Simulation summary

[vdW-DF-cx] calciotantite (CaTa4O11): calculated bandgap energy = 3.63 eV; vs measured: band gap 4.4 eV (powder)
[HSE06+D3] Ag7PbP3S12 (space group P21/c): calculated bandgap energy = 2.65 eV; vs measured: Ag7PbP3S12 (monoclinic): band gap 2.09 eV
[G0W0@r2SCAN] Pb7O4(BO3)Br3 (space group C2/c, No. 15), based on the r2SCAN crystal structure: calculated bandgap energy = 3.34 eV
[CAM-B3LYP] rutile-type manganese(II) fluoride, geometry optimized at the r²SCAN+U level: calculated bandgap energy = 7.93 eV; vs measured: band gap 9.0 eV (rutile)
[PBE0] russellite bismuth tungstate: calculated bandgap energy = 4.29 eV
[r²SCAN] GdN (space group Fm-3m): calculated bandgap energy = 0.00 eV; vs measured: GdN (Fm-3m): band gap 0.95 eV (film, 95 nm, optical absorption)
[HSE06, corrected for spin-orbit coupling] KGaSnSe4 (space group I222): calculated bandgap energy = 2.78 eV; vs measured: KGaSnSe4 (γ, cubic, Pa-3): band gap 2.1 eV
[OFR2] Th3N4 (space group R-3m): calculated bandgap energy = 1.49 eV; vs measured: band gap 1.7 eV
[r2SCAN0] spinel CoCr2O4 (space group Fd-3m): calculated bandgap energy = 5.32 eV; vs measured: band gap 2.5 eV (single crystal, 10 K, optical conductivity onset from reflectivity)
[G0W0@HSE06] vacancy-ordered double perovskite cesium hexabromostannate, structure relaxed with r2SCAN+rVV10: calculated bandgap energy = 3.80 eV
[DD-RSH-CAM with spin-orbit coupling] CuP2 (copper diphosphide) (space group P21/c, No. 14), based on the r2SCAN crystal structure: calculated bandgap energy = 1.37 eV; vs measured: band gap 1.55 eV (optical absorption edge at room temperature)
[r²SCAN] CaGeO3 perovskite (space group Pnma): calculated bandgap energy = 2.84 eV